Simulation summary

According to HSE06@PBE, wurtzite BP in P63mc has a theoretical band gap E_g of 1.70 eV. When BP (F-43m) is measured, the band gap is 2.0 eV (298 K). At the r²SCAN0 level, PbCdPF in P4/nmm shows a theoretical band gap E_g of 2.14 eV. According to B3LYP, scheelite-type LuVO4 in I41/a has a theoretical band gap E_g of 4.34 eV. In experiments on LuVO4 (I41/amd), the band gap is 3.8 eV (single crystal). At the PBE0@PBE level, gamma-GaSe (remark: doubtful: the step to a band edge, which was taken from another method's bands, may not hold here) shows a theoretical band gap E_g of 1.95 eV. In the lab, GaSe (R3m) shows a band gap of 2.01 eV (295 K, photoluminescence peak). At the HSE06 level, hexagonal InGaSe2 in P-6m2 shows a theoretical band gap E_g of 1.28 eV. At the r2SCAN level, trigonal InAlN2 in P3m1 shows a theoretical band gap E_g of 1.02 eV. In the lab, Al0.5In0.5N (alloy, wurtzite, P63mc) shows an optical gap of 2.56 eV (film, sputtered on sapphire, degenerate n-type 10^20-10^21 cm-3, Burstein-Moss shifted). At the HSE06 level, a freestanding sheet of NiI2 shows a theoretical band gap E_g of 2.43 eV. At the PBE level, LaPb2TaO6 in Pmm2 shows a theoretical band gap E_g of 1.84 eV. At the PBE level, monoclinic Ta2O5 in Cm (+0.8% [001] uniaxial strain) shows a theoretical band gap E_g of 3.03 eV. Experimentally, unstrained Ta2O5 (phase not stated) has a band gap of 3.9 eV. According to PBE, monoclinic NbVGa6 in C2/m has a theoretical band gap E_g of 0.00 eV. At the mBJ level, orthorhombic MgZnO2 in Ima2 (+2.25% [010] uniaxial strain) shows a theoretical band gap E_g of 3.58 eV. In experiments on MgZnO2 (alloy, P63mc), the band gap is 4.5 eV (film). According to r2SCAN, ZrRuC in P-62m (-1.2% biaxial strain in the (11-20) plane) has a theoretical band gap E_g of 0.00 eV. According to HSE06, Ruddlesden–Popper LiLaTiO4 (-2.25% (001) biaxial strain) has a theoretical band gap E_g of 3.87 eV. At the LDA level, hexagonal In2SeS in P6_3mc shows a theoretical band gap E_g of 0.35 eV. According to HSEsol, Ga2PAs in Cm has a theoretical band gap E_g of 1.62 eV. Measurements on Ga2PAs (alloy, F-43m) find a band gap of 2.0 eV (300 K). At the r²SCAN+rVV10 level, CoPdZnIn in F-43m (at 4 GPa) shows a theoretical band gap E_g of 0.00 eV.